Compound, Space group, System, Method, Remark, Result, measured
tetragonal Cu4Ni4Ru, "I4/mmm, No. 139", -, r²SCAN, -, volume 11.4 Å³ per atom, -
BN, Fmm2, +1.5% shear strain between [100] and [010], HSE, "doubtful: the k-points may have missed a band edge, or a crossing of bands", calculated smallest direct gap 5.891 eV, "BN (hexagonal layered, P63/mmc): smallest direct gap 6.36 eV (film, 300 K, photocurrent excitation spectroscopy)"